Calculated properties

In experiments on bulk ZrN (Fm-3m), the band gap is 0 eV (a metal, no gap). According to GGA-PBE, the hexagonal ZrN(101̄0) surface in P6₃/mmc (film thickness 10.9 Å) has a calculated E_gap of 0.0 eV.
According to r²SCAN, the orthorhombic ordered Si₀.₅Ge₀.₅(100) surface in Iba2 (10.2-Å-thick slab passivated with hydrogen) has an electron affinity of 3.9 eV.
At the GGA-PBE level, the cubic AuPt₃(111) surface in Pm3̄m (film thickness 9.3 Å) (remark: doubtful) shows a density of states N(E) averaged over approximately EF ± 0.2 eV of 1.098 states/eV per atom.
According to MS2, a two-dimensional crystal of ordered CrICl₀.₅Br₁.₅ has a maximum atom-resolved spin moment of 2.756 Bohr magnetons.
At the HSE level, a two-dimensional crystal of ordered Mo₀.₅W₀.₅S₂ (remark: doubtful: it includes the strain energy of another functional's geometry) shows a ΔE_mix vs. isostructural 2D MoS₂ and 2D WS₂ of -2.203 meV per atom.
According to GGA-PBEsol, cubic ordered NaBr₀.₂₅Cl₀.₇₅ in Pm3̄m has an elastic Debye temperature θD of 279.8 K.
At the GGA-PBEsol level, Sn substituting for Sb in Na3Sb in Cmcm (under -1.2% of biaxial strain in the (11-20) plane, 1 in 8) shows a total spin moment ms of the cell of 1 Bohr magnetons and a maximum atom-resolved spin moment of 0.237 Bohr magnetons.
According to GGA-PBE, a (100) slab of cuprostibite (Cu₂Sb) (film thickness 6.1 Å) has a work function φ of 4.5 eV.